DFT results

Q: What does PBEsol give for NaCl-type BaTe (under uniaxial strain of -1.5% in the [110] direction)?
A: The volume per atom is 42 Å^3/atom.
In the lab, unstrained BaTe (Fm-3m) shows a volume of 42.62 Å³/atom (diffraction).

Task: estimate the PBE result for rock-salt LiCl in Fm-3m, #225 (4 GPa).
Answer: volume per atom 15 Å^3/atom
When LiCl (Fm-3m) at ambient pressure is measured, the volume is 17.00 Å³/atom (diffraction).

Task: estimate the MEAM (force field) result for hexagonal close-packed Y (4.5 GPa).
Answer: volume per atom 30 Å^3/atom
Experimentally, Y (P63/mmc) at ambient pressure has a volume of 33.18 Å³/atom (diffraction).

Task: estimate the PBEsol result for zinc-blende ZnO (+1.5% (111) biaxial strain).
Answer: volume per atom 12 Å^3/atom
In the lab, unstrained ZnO (P63mc) shows a volume of 11.90 Å³/atom (298 K, diffraction).